DFT results

AlN$_{3}$Sc$_{2}$ (P$\bar{3}$m1) was studied in r2SCAN, where its compression modulus equals 228 GPa.
Within Stillinger-Weber (force field), ordered CdSe$_{0.5}$Te$_{0.5}$ (P3m1) is found to have a compression modulus of 47 GPa.
Within PET-OMat-S+D3(BJ) (machine-learned potential), CaCs$_{5}$P$_{3}$Sr (I$\bar{4}$m2) is found to have a compression modulus of 21 GPa.
polar orthorhombic HfO$_{2}$ (Pca2$_{1}$) was studied in PBEsol, where its compression modulus equals 231 GPa. In the lab, HfO2 (PbCl2 type, Pnma) shows a bulk modulus of 340 GPa.
Within PBEsol, wurtzite MgS (P6$_{3}$mc) (relaxed from Cmc2_1) is found to have a compression modulus of 58 GPa. Experiment gives MgS (Fm-3m) a bulk modulus of 78.9 GPa.
AsNb (I4$_{1}$md) (constrained to the NbP lattice) was studied in r2SCAN, where its compression modulus equals 255 GPa. Experimentally, AsNb (tetragonal, I41md) has a bulk modulus of 179.6 GPa (powder, 300 K, high-pressure XRD).
AuInSb$_{2}$ (P$\bar{4}$m2) was studied in PBE, where its compression modulus equals 44 GPa.
Within LDA, L12 Al$_{3}$Y (Pm$\bar{3}$m) is found to have a compression modulus of 85 GPa.
Within MACE-MPA-0 (machine-learned potential), CdMg$_{2}$O$_{6}$Zn$_{3}$ (P3m1) is found to have a compression modulus of 113 GPa.
Cu$_{2}$NiPt (R3m) was studied in EAM (force field), where its compression modulus equals 142 GPa.
Within PET-OMat-S (machine-learned potential), BaBiClSr (P4/mmm) is found to have a compression modulus of 25 GPa.
NbNi$_{4}$ (I4/m) was studied in PBEsol, where its compression modulus equals 230 GPa.
Within SevenNet-l3i5 (machine-learned potential), Al$_{4}$NiRu (R$\bar{3}$m) is found to have a compression modulus of 96 GPa.
Within PET-OMat-S+D3(BJ) (machine-learned potential), Cd4SSeTe2 (P-42m) is found to have a compression modulus of 47 GPa.
Within PBEsol, ordered GeS$_{0.5}$Se$_{0.5}$ (R$\bar{3}$m) is found to have a compression modulus of 69 GPa.
Sc5Ga2N7 (C2/m) was studied in PET-OMAD-S (machine-learned potential), where its compression modulus equals 204 GPa.
Within GFN1-xTB (tight binding), AsGa (P6$_{3}$/mmc) is found to have a compression modulus of 66 GPa. Measurements on AsGa (phase not stated) find a bulk modulus of 76.7 GPa (78 K, adiabatic).
BaAl4Si3 (P4/mmm) was studied in SevenNet-l3i5 (machine-learned potential), where its compression modulus equals 36 GPa.
Within SevenNet-0 (machine-learned potential), Cu4In7Sb (R3m) is found to have a compression modulus of 56 GPa.
O$_{6}$Sr$_{2}$TiZr (Amm2) was studied in MACE-MPA-0+D3(BJ) (machine-learned potential), where its compression modulus equals 134 GPa.
Pb$_{3}$Se$_{4}$Sn (P4/mmm) was studied in SevenNet-0 (machine-learned potential), where its compression modulus equals 42 GPa.
Within MEAM (force field), CoNi$_{3}$ (Cmmm) is found to have a compression modulus of 204 GPa.
Within MACE-MPA-0 (machine-learned potential), NaPdGa6 (P4/mmm) is found to have a compression modulus of 50 GPa.
Ga$_{8}$SSe$_{5}$Te$_{2}$ (Pm) was studied in MACE-MPA-0+D3(BJ) (machine-learned potential), where its compression modulus equals 34 GPa.